DFT results

compound, space group, method, calculated bandgap [eV], experimental value
PaIrSn, F-43m, HSE06, 0.89, -
P2O5, Fdd2, HSE06, 7.63, P2O5 (amorphous): optical gap = 8.6 eV (UV absorption edge)
cubic Li2IrTl, Fm-3m, r²SCAN, 0.00, -
cubic Ag2MoO4, Fd-3m, HSE06, 3.59, "optical gap = 3.38 eV (the highest of five samples, the lowest being 3.30 eV, at an unstated temperature, by diffuse reflectance, on a powder)"